1. CaPdRhGe₂ [I4̄m2], neutral Rh-site vacancy (V_{Rh}), 25 atoms per supercell, pure elements as reference: r2SCAN formation enthalpy 1.52 eV
2. Hg5Zn3Te8 [P1], Al substituting for Zn (site 2 of 3), 1 in 6: LDA (remark: doubtful: it includes the strain energy of another functional's geometry) energy of substitution 0.54 eV
3. Pd₃Ni₇ [P6̄m2]: PBEsol lattice parameter a 2.578 Å, lattice constant c 20.63 Å
4. PdCuAl₂ [Fm3̄m], (110) facet, 6.4 Å thin film: HSE06 theoretical VBM–CBM gap 0.00 eV
5. InBN₂ [I4̄2d], (110) facet, 7.9 Å thin film: HSE06 theoretical lowest direct bandgap 2.109 eV
6. TaCoAl₂ [P4/mmm]: PBEsol formation energy from the elements -0.43 eV/atom
7. MnO [P4₂/mmc]: r2SCAN atomic volume 11.7 Å^3/atom [observed: MnO (Fm-3m): volume = 10.96 Å³/atom (diffraction)]
8. ScZr2Co [Pnma], (110) surface, 7.6 Å film: r2SCAN E_vac − E_F 3.80 eV
9. VB3 [R-3m]: PBEsol minimum optical phonon frequency ω_min at the Γ point (imaginary modes negative) 229.7 cm-1
10. La2YSc [Cm], neutral Y vacancy, 36-atom cell, from the pure elements: PBEsol formation enthalpy 1.56 eV
11. cubic Pt₃Al: PBEsol atomic volume 14.5 Å^3/atom
12. FeNiAu₂ [P4mm], Co at the Ni position (Co_{Ni}), substitution level 1/8: PBEsol DOS within ~0.4 eV of E_F 0.764 states/eV per atom, spin polarisation near the Fermi level -56.44 %, net magnetic moment of the simulation cell (spin only) 27.94 μ_B, largest on-site spin moment 2.811 μ_B
13. rock-salt InTe, Lu at the In position (Lu_{In}), substitution level 1/16: MGGAC DOS within ~0.4 eV of E_F 0.410 states/eV per atom
14. Mg5PdZn2 [Fmmm]: PBEsol DOS within ~0.4 eV of E_F 0.325 states/eV per atom
15. PtGaSi, (101) thin film, around 10 Å in thickness, indices relative to the ordered structure's axes, outermost Ga exchanged for In: PBEsol average distance from each atom to its closest neighbor 2.487 Å, vertical distance between the top and bottom atoms 9.121 Å, minimum distance d_min from a substitution site to any atom in the rest of the slab 2.729 Å
16. B2 PdCu [Pm-3m], Sn substituting for Cu, 1 in 16: PBEsol+SOC energy of substitution -2.02 eV
17. Co2Ge3, (010) film, about 10 Å thick: HSE06 (remark: doubtful: this k-mesh is coarse for a metal) E_vac − E_F 4.61 eV
18. Rb₂CaNiF₆ [Fm3̄m]: DD-r2SCANH theoretical width of the largest electronic gap close to E_F 10.48 eV, theoretical gap between the highest occupied and lowest unoccupied levels 10.48 eV, largest on-site spin moment 1.855 μ_B
19. SrAg2SbAs [P4/nmm], (100) surface, 6.9 Å film: HSE06 theoretical VBM–CBM gap 0.00 eV
20. Co₄Pd [P3̄m1], (101̄1) facet, 8.8 Å thin film: r2SCAN E_vac − E_F 4.60 eV
21. V2MoO6 [P42/mnm], (001) surface, 8.2 Å film: r2SCAN average distance from each atom to its closest neighbor 1.855 Å, height difference between the highest and lowest nuclei in the film 7.046 Å, shortest interatomic distance d_min 1.796 Å
22. orthorhombic perovskite ScAlO₃, Li at the Sc position (Li_{Sc}), substitution level 1/8: HSE06 energy of substitution 9.31 eV
23. ordered W₀.₂₅Mo₀.₇₅S₀.₂₅Se₁.₇₅ [P3m1], neutral Mo-on-Se antisite defect (Mo_{Se}) (site 3 of 7), 36 atoms per supercell, pure elements as reference: rVV10 formation enthalpy 4.57 eV
24. IrNiSi [F-43m], Sb substituting for Si, 1 in 8: HSE06 DOS within ~0.4 eV of E_F 0.296 states/eV per atom
25. YNiCuSi₂ [I4̄m2], neutral Cu interstitial (Cuᵢ), 25-atom simulation cell: r2SCAN+rVV10 DOS within ~0.4 eV of E_F 0.355 states/eV per atom
26. ordered Ba₀.₅Sr₀.₅NiPb₃ [Amm2]: LDA (remark: doubtful: it includes the strain energy of another functional's geometry) formation energy from the elements -0.31 eV/atom
27. HfTa2MoC4 [I-4m2], neutral Hf vacancy, 32-atom cell, from the pure elements: PBEsol formation enthalpy 5.05 eV
28. RbKCaH₄ [I4mm]: OFR2 (remark: doubtful: it includes the strain energy of another functional's geometry) formation energy from the elements -0.39 eV/atom
29. rock-salt SrPo, (001) facet, 16.9 Å thin film: HSE06 average distance from each atom to its closest neighbor 3.385 Å, height difference between the highest and lowest nuclei in the film 13.85 Å, shortest interatomic distance d_min 3.331 Å
30. CaLaNiCu [Amm2], (010) facet, 7.9 Å thin film: HSEsol (remark: doubtful: it includes the strain energy of another functional's geometry) surface energy γ 0.96 J/m^2
31. pyroxene-type BiGaO₃, (001) facet, 5.0 Å thin film: PBEsol VBM depth below vacuum 5.11 eV
32. Y₂PdAs₂ [P6₃mc]: PET-OMat-S (machine-learned potential) formation energy from the elements -1.32 eV/atom